C15 HfZn2 (Fd-3m); PBE0; lattice constant a 7.347 Å [lab value: a = 7.32 Å (diffraction)]
orthopyroxene-type MnGeO3; r2SCANh; lattice constant a 5.461 Å; lattice constant b 19.261 Å; lattice constant c 9.246 Å [lab value: a = 5.437, b = 19.245, c = 9.228 Å (diffraction, on the paper's own axes)]
cryolite (Na3AlF6); r2SCANh; lattice constant a 5.340 Å; lattice constant b 5.571 Å; lattice constant c 9.336 Å; cell angle β 124.57 degrees [lab value: a = 5.392, b = 5.601, c = 7.756 Å (monoclinic alpha phase, powder, 5 K, P21/n setting, neutron diffraction, on the paper's own axes)]
hexagonal Ti2Ga (P63/mmc); RPBE; lattice constant a 4.568 Å; lattice constant c 5.531 Å [lab value: a = 4.514 Å (B8_2 (Ni2In type))]
A15 Zr3Au; B3LYP; lattice constant a 5.565 Å [lab value: a = 5.482 Å (A15)]
chalcopyrite CuAlTe2; revTPSS; lattice constant a 6.024 Å; lattice constant c 11.976 Å [lab value: a = 5.964, c = 11.78 Å (chalcopyrite)]
YAG (Y3Al5O12) (Ia-3d); vdW-DF2; lattice constant a 12.254 Å [lab value: a = 12.002 Å (garnet)]
cotunnite-type CaH2; hybrid DFT (HSE06); lattice constant a 5.894 Å; lattice constant b 3.565 Å [lab value: a = 5.945, b = 3.592, c = 6.805 Å (powder X-ray diffraction, on the paper's own axes)]
hexagonal YbAgGe (P-62m); DFT (PBE); lattice constant a 7.172 Å; lattice constant c 4.273 Å [lab value: a = 7.05, c = 4.14 Å (hexagonal ZrNiAl-type, 300 K, diffraction)]
orthorhombic BaSn2S5 (Pccn); DFT (PBEsol); lattice constant a 6.654 Å; lattice constant b 10.646 Å; lattice constant c 11.211 Å [lab value: a = 6.674, b = 10.607, c = 11.394 Å (293 K, diffraction, on the paper's own axes)]
1T-HfTe2 (P-3m1); vdW-DF3-opt2; lattice constant a 3.922 Å; lattice constant c 6.655 Å [lab value: a = 3.95, c = 6.66 Å (hexagonal)]
Cu3SbSe3 (Pnma); AM05; lattice constant a 7.958 Å; lattice constant b 10.518 Å; lattice constant c 6.733 Å [lab value: a = 7.981, b = 10.604, c = 6.834 Å (powder, X-ray diffraction, on the paper's own axes)]
C15 HoIr2; DFT (r2SCAN); lattice constant a 7.507 Å [lab value: a = 7.503 Å (diffraction)]
FeSi-type CrSi; HSE06+D3; lattice constant a 4.581 Å [lab value: a = 4.62 Å (B20 (FeSi type))]
A15 Cr3Si; RPBE; lattice constant a 4.541 Å [lab value: a = 4.564 Å (A15, X-ray diffraction)]
CsCl-type PdAl; MS2; lattice constant a 3.045 Å [lab value: a = 3.049 Å (CsCl type, phase stable above 1128 K)]
orthorhombic YNiC2 (Amm2); revTPSS; lattice constant a 3.565 Å; lattice constant b 4.492 Å; lattice constant c 5.988 Å [lab value: a = 3.572, b = 4.507, c = 6.032 Å (single crystal, 320 K, single-crystal X-ray diffraction, on the paper's own axes)]
orthorhombic EuCdGeS4 (Ama2); RPBE; lattice constant a 10.580 Å; lattice constant b 10.480 Å; lattice constant c 6.585 Å
cubic perovskite KMnF3 (Pm-3m); B3LYP; lattice constant a 4.233 Å [lab value: a = 4.19 Å (perovskite, 298 K, cubic or pseudocubic cell)]
pyrite-type OsSe2; revTPSS; lattice constant a 5.953 Å [lab value: a = 5.93 Å (C2 (pyrite type))]
monoclinic Tl3CuNb2Se12 (P21/c); B3LYP (remark: it relaxed far from the starting structure); lattice constant a 10.368 Å; lattice constant b 14.903 Å; lattice constant c 17.873 Å; cell angle β 119.54 degrees
CaC2-type BaC2; vdW-DF2; lattice constant a 4.458 Å; lattice constant c 7.308 Å [lab value: a = 4.4, c = 7.04 Å (CaC2 type)]
CsCl-type LuPd; DFT (PBEsol); lattice constant a 3.389 Å [lab value: a = 3.422 Å (diffraction)]
trigonal PtSe2 (P-3m1); HSEsol; lattice constant a 3.694 Å; lattice constant c 5.378 Å [lab value: a = 3.728, c = 5.081 Å (1T)]
TbN (Fm-3m); vdW-DF-cx; lattice constant a 4.900 Å [lab value: a = 4.936 Å (NaCl type)]
CsGdZnTe3 (Cmcm); rVV10; lattice constant a 4.478 Å; lattice constant b 16.645 Å; lattice constant c 11.848 Å [lab value: a = 4.416, b = 16.715, c = 11.699 Å (153 K, diffraction, on the paper's own axes)]
pyrite-type RhSe2; SCAN; lattice constant a 6.026 Å [lab value: a = 6.002 Å (pyrite, 66.7 at.% Se, X-ray powder diffraction)]
hcp Hf (P63/mmc); revPBE+D3; lattice constant a 3.166 Å; lattice constant c 5.013 Å [lab value: a = 3.195, c = 5.051 Å]
Sr3Cr2O8 (R-3m); RPBE; lattice constant a 5.734 Å; lattice constant c 20.464 Å [lab value: a = 5.562, c = 20.221 Å (trigonal R-3m, single crystal, earlier single-crystal diffraction)]
pyrite-type SiP2; PBE0; lattice constant a 5.689 Å [lab value: a = 5.704 Å (cubic pyrite-type, powder X-ray diffraction)]
alpha-ZrSi (Pnma); B3LYP; lattice constant a 7.075 Å; lattice constant b 3.822 Å; lattice constant c 5.338 Å [lab value: a = 6.993, b = 3.784, c = 5.3 Å (powder, Debye-Scherrer XRD, on the paper's own axes)]
C15 CaAl2 (Fd-3m); r2SCANh; lattice constant a 7.990 Å [lab value: a = 8.038 Å (Cu2Mg type)]